Formula	Symmetry	System	measured	Theory	Remark	Result
beta-Ge$_{3}$N$_{4}$	-	-	-	GLLB-SC	-	calculated band gap 3.28 eV
monoclinic SbPN$_{2}$Cl$_{4}$	Cm	-	-	PBE+D3(BJ)	doubtful	hole effective mass m$_{h}$* harmonically averaged over directions 4.211 m_0
BN	Fm-3m	-	BN (hexagonal layered, P63/mmc): smallest direct gap = 6.36 eV (film, 300 K, photocurrent excitation spectroscopy)	PBE0@PBE	-	calculated direct gap E$_{g}$,dir 7.931 eV
tetragonal Al$_{2}$YLaO$_{6}$	I$\bar{4}$2m	-	-	HSE06	-	calculated direct gap E$_{g}$,dir 5.199 eV
MgMoO4	I41/amd	-	-	LDA	-	hole effective mass m$_{h}$* harmonically averaged over directions 3.624 m_0
rhombohedral Hg$_{3}$Cd$_{3}$MgTe$_{7}$	R3m	(0001) biaxial strain, ε = -1%	-	RPBE	-	calculated direct gap E$_{g}$,dir 0.442 eV
tetragonal ZnPtMn$_{2}$	P4mm	-	-	MACE-MPA-0 (machine-learned potential)	not the ground state; doubtful: it relaxed to a cell whose proportions differ from the given one's by over 8%	formation energy -0.20 eV per atom
CoNiAl2	P4/mmm	+3% biaxial strain in the (001) plane, other dimensions held	-	LDA	-	magnetic moment per atom 0.06 Bohr magnetons per atom
tetragonal SnMgO$_{3}$	P4mm	lattice parameters set to MgGeO$_{3}$ values	-	PBE+D3(BJ)	doubtful	hole effective mass m$_{h}$* harmonically averaged over directions 1.152 m_0
monoclinic Sn$_{4}$Cu$_{3}$Ag$_{7}$Pd$_{2}$	Pm	-2.4% strain applied along the [001] axis	-	SCAN	-	average DOS within approximately ±0.4 eV of the Fermi level 0.296 states/eV per atom
LiCuZr4Sb6	I-42m	-2% uniaxial strain along [110]	-	PBEsol	-	lattice parameter along the a axis 5.506 Å; unit-cell edge length c 17.14 Å; ρ 7.455 g/cm^3; mean nearest-neighbour distance 2.852 Å; shortest Li–X distance (X in the first shell) 2.754 Å; longest Li bond length in the first coordination shell 3.061 Å
B1 SrS	-	pressure: 1.5 GPa	SrS (Fm-3m) at ambient pressure: band gap = 4.1 eV (298 K)	GW (G₀W₀@PBE)	-	calculated band gap 4.02 eV
rhombohedral Ga$_{2}$InLuO$_{6}$	R3	-	-	PBE	-	hole effective mass m$_{h}$* harmonically averaged over directions 1.971 m_0
trigonal Sn$_{6}$CuPd$_{5}$	P$\bar{3}$m1	-	-	PBE	-	average DOS within approximately ±0.4 eV of the Fermi level 0.435 states/eV per atom
NbS$_{2}$	-	two-dimensional crystal	-	PBE	-	total density of states (TDOS) at E$_{F}$ 0.947 states/eV per atom
tetragonal MgAlCH	P4/mmm	-	-	PBE+D3	-	mean atomic volume 9.8 Å³/atom
Li2InPb	Fm-3m	-	-	PET-OMat-S (machine-learned potential)	-	Voigt–Reuss–Hill shear modulus 14.76 GPa; Hill-averaged Young's modulus 37.86 GPa; elastic stiffness coefficient c$_{11}$ 39.41 GPa; elastic stiffness coefficient c$_{12}$ 23.79 GPa; elastic stiffness coefficient c$_{44}$ 22.57 GPa; Poisson's ratio (Voigt–Reuss–Hill average) 0.282
orthorhombic Ti$_{3}$TaSi$_{2}$Ge$_{2}$	Pmmm	-	-	PBE	-	formation energy -0.39 eV per atom
InFe3O6	R3	+2% biaxial strain in the (0001) plane	-	LDA	-	largest on-site spin moment 3.977 μB
rhombohedral AlGa$_{3}$O$_{6}$	R3	-	-	PBE	-	lattice parameter along the a axis 5.001 Å; unit-cell edge length c 13.50 Å; ρ 5.659 g/cm^3; mean nearest-neighbour distance 1.927 Å; shortest Al–X distance (X in the first shell) 1.899 Å; longest Al bond length in the first coordination shell 1.988 Å
Ga$_{2}$SeS	-	two-dimensional crystal	-	HSE06	doubtful	CBM depth below vacuum 3.53 eV
BiSb$_{3}$Se$_{6}$	-	two-dimensional crystal	-	PBE	-	CBM depth below vacuum 5.01 eV
Ge5Si3	P3m1	-	-	PBEsol	-	lattice parameter along the a axis 3.944 Å; unit-cell edge length c 12.93 Å; ρ 4.263 g/cm^3; mean nearest-neighbour distance 2.403 Å; shortest Ge–X distance (X in the first shell) 2.412 Å; longest Ge bond length in the first coordination shell 2.473 Å
hexagonal Pt$_{3}$Ti$_{3}$GeSi$_{2}$	P$\bar{6}$	-	-	PBEsol	-	ρ 10.66 g/cm^3; mean nearest-neighbour distance 2.496 Å; lattice parameter along the a axis 6.430 Å; unit-cell edge length c 3.731 Å; mean distance d$_{avg}$ of the 12 nearest atoms from the Pt site 2.761 Å
RhCu	P3m1	-	-	r2SCAN	doubtful: it includes the strain energy of another functional's geometry	formation energy 0.06 eV per atom
IrO2	P42/mnm	-4.5% uniaxial strain along [001], other dimensions held	-	PET-OMat-S (machine-learned potential)	-	strain energy 40.76 meV atom⁻¹; uniaxial stress σ (positive in tension) -27.49 GPa
orthorhombic TiP$_{2}$S$_{6}$	Fdd2	-	-	HSE06	-	calculated band gap 2.42 eV
rhombohedral Cr$_{2}$NbHf$_{2}$N$_{5}$	R3m	-	-	r²SCAN+rVV10	-	average DOS within approximately ±0.2 eV of the Fermi level 0.290 states/eV per atom; DOS spin polarization near E$_{F}$ 2.59 %; largest on-site spin moment 2.526 μB
hexagonal MoSeTe	P$\bar{6}$m2	-	-	PET-OMat-S+D3(BJ) (machine-learned potential)	-	elastic stiffness coefficient c$_{44}$ 20.72 GPa; Poisson's ratio (Voigt–Reuss–Hill average) 0.245
trigonal In$_{6}$P$_{2}$As$_{3}$Sb	P3m1	-	-	r2SCAN	-	lattice parameter along the a axis 3.979 Å; unit-cell edge length c 20.24 Å; ρ 6.567 g/cm^3; mean nearest-neighbour distance 2.789 Å; shortest Sb–X distance (X in the first shell) 3.085 Å; longest Sb bond length in the first coordination shell 3.124 Å
Zn2SSe	R3m	-	-	PBEsol	-	average electron effective mass 0.13 m_0
GaInTe$_{2}$	-	two-dimensional crystal	-	HSEsol	-	calculated band gap 1.79 eV